Calculated properties

1. MoGaOF₂ (P4/mmm, #123): LDA+SOC (remark: doubtful) magnetization M 0.00 Bohr magnetons per atom
2. Ti₂TaSn (P4₂/mmc, #131), ε_biax = -1% in the (001) plane: DFT-PBEsol density of electronic states g(E) within roughly 0.2 eV on either side of the Fermi level 1.619 states/eV per atom, total energy per atom referenced to zero strain 3.152 meV atom⁻¹, mean biaxial stress (tension positive) -2.956 GPa
3. TeAsI (C2/m, #12): MGGAC conduction-band effective mass 0.28 m_0
4. HgZnSeTe (C2, #5), P1 ordered phase, 50% dissimilar pairs: DFT-HSE06 average volume per atom 29.0 Å^3/atom
5. Ga₅Te₆ (C2/m, #12): DFT-PBEsol softest optical mode frequency at q = 0 (negative if unstable) 44.83 1/cm
6. C₂₄H₁₄N₂O₂Se₂ (P2₁/c, #14): revTPSS (remark: doubtful) conduction-band effective mass 4.63 m_0
7. C5H10N10O2 (P-1): DFT (LDA) (remark: doubtful) hole effective mass (harmonic mean over directions) 4.659 m_0
8. Fe2Te3O12 (P21/c): DFT-r2SCAN (remark: not the ground state) softest optical mode frequency at q = 0 (negative if unstable) 35.94 1/cm
9. ordered Ba₀.₈Ca₀.₂Te (R3̄m, #166): DFT-HSE06 average volume per atom 41.2 Å^3/atom
10. BaMnNiP₂ (I4̄m2, #119), strained +4.5% in shear between [001] and [100]: rMS-RPBEl calculated bandgap 0.00 eV
11. LaCuAuSn₂ (I4̄m2, #119): vdW-DF-cx average volume per atom 23.1 Å^3/atom
12. Cs₂NbBr₄I₂ (I4/mmm, #139): SOGGA average volume per atom 35.5 Å^3/atom
13. Hf₆MoCu (Pmmm, #47): DFT-r2SCAN theoretical density 12.87 g/cm^3, nearest-neighbor distance averaged over all atoms 2.891 Å, lattice parameter a 3.310 Å, b-axis lattice constant 6.440 Å, c lattice constant 7.451 Å, average distance from the Hf site to the atoms in its nearest-neighbour shell 3.142 Å
14. Pb₂HgSnS₄ (Pmm2, #25): DFT (LDA) (remark: doubtful: it includes the strain energy of another functional's geometry) formation energy from the elements -0.45 eV/atom
15. Nb₂Mo₅ (C2/m, #12), ε_biax = -1.5% in the (001) plane: PET-OMAD-S (machine-learned potential) average volume per atom 15.6 Å^3/atom
16. MgSc₂ZrO (P4/mmm, #123): DFT-r2SCAN calculated bandgap 0.00 eV
17. SmZn₅ (P6/mmm, #191): DFT-PBEsol lattice parameter a 5.300 Å, c lattice constant 4.192 Å, theoretical density 7.771 g/cm^3, nearest-neighbor distance averaged over all atoms 2.672 Å [experiment: a = 5.357, c = 4.268 Å (diffraction)]
18. PbGeO₃ (Pmmn, #59): rev-vdW-DF2 extinction coefficient at 193 nm 1.328
19. CrAlF₆ (R3̄, #148): WC conduction-band effective mass 3.25 m_0
20. K₂TaBr₆ (Fm3̄m, #225), ε_biax = +0.75% in the (001) plane: PET-MAD-S 1.6 (machine-learned potential) average volume per atom 31.9 Å^3/atom
21. Ba₂CdBi₂ (Cmc2₁, #36): PET-OMat-S (machine-learned potential) formation energy from the elements -0.74 eV/atom
22. TiMnFe₄ (F4̄3m, #216): DFT-r2SCAN (remark: doubtful) lattice parameter a 6.766 Å, theoretical density 6.995 g/cm^3, nearest-neighbor distance averaged over all atoms 2.521 Å
23. Nb₅Ir (Cmmm, #65), under 12 GPa pressure: MS2 density of electronic states g(E) within roughly 0.2 eV on either side of the Fermi level 0.557 states/eV per atom
24. LiNa₂VSe₄ (I4̄2m, #121): N12-SX calculated minimum direct band gap 1.786 eV
25. BaMoF₆ (R3̄, #148), strained +3.38% in shear between [112̄0] and [0001]: MS-B86bl electron spin polarization in an energy window around EF 100 %, largest local magnetic moment (spin contribution) 1.741 μ_B
26. MgSc2O4 (Cmce): SevenNet-l3i5 (machine-learned potential) formation energy from the elements -3.10 eV/atom
27. La₂TaN₃O (Immm, #71): DFT-PBEsol bulk modulus K 191 GPa
28. C₃₄H₂₄Te₂ (C2/c, #15): r2SCAN+D4 formation energy from the elements 0.04 eV/atom
29. MgGaSiN₃ (Cc, #9): DFT-HSE06 conduction-band effective mass 0.32 m_0
30. ordered Mg₀.₅Zn₀.₅Pt₃ (Fm3̄m, #225), ε_biax = -2.4% in the (111) plane: HISS average volume per atom 14.3 Å^3/atom
31. Ta₄CO₂N (P4/mmm, #123): DFT-r2SCAN formation energy from the elements -1.13 eV/atom
32. Mn₃ZnC₂ (P6₃/mmc, #194), AFM, alternating (112̄0) planes: DFT-PBEsol calculated bandgap 0.00 eV